{"formula": "Rb2YTiCl6", "sg": "P-3m1", "xc": "r2SCAN+U", "net moment [μB per atom]": 0.0}
{"formula": "Tl2Mn2O7", "sg": "Fd-3m, No. 227", "measured": "Curie temperature = 120 K", "xc": "r2SCAN+U fit to orders, Monte Carlo", "Curie temperature by the fit to orders [K]": 140}
{"formula": "antifluorite sodium telluride", "measured": "volume = 32.42 Å³/atom (diffraction)", "xc": "r2SCAN+rVV10", "volume [Å³ per atom]": 32}
{"formula": "CsCuHfSe3", "sg": "Cmcm, No. 63", "xc": "PBE", "density [g/cm³]": 6.21, "energy above competing phases [meV/atom]": -54, "cohesive energy [eV/atom]": 4.21}
{"formula": "HoZnPO", "sg": "R-3m, No. 166", "xc": "PBE", "energy of formation [eV per atom]": -1.9}
{"formula": "Ti5CuIn3", "sg": "P63/mcm, No. 193", "xc": "PBE", "net moment [μB per atom]": 0.1}
{"formula": "CsBiZrS4", "sg": "Pmc21, No. 26", "xc": "r2SCAN+rVV10", "net moment [μB per atom]": 0.0}
{"formula": "NiTeO4", "sg": "Pnc2, No. 30", "case": "transition: Néel", "xc": "PBE force theorem, Monte Carlo", "Néel temperature by the force theorem [K]": 164}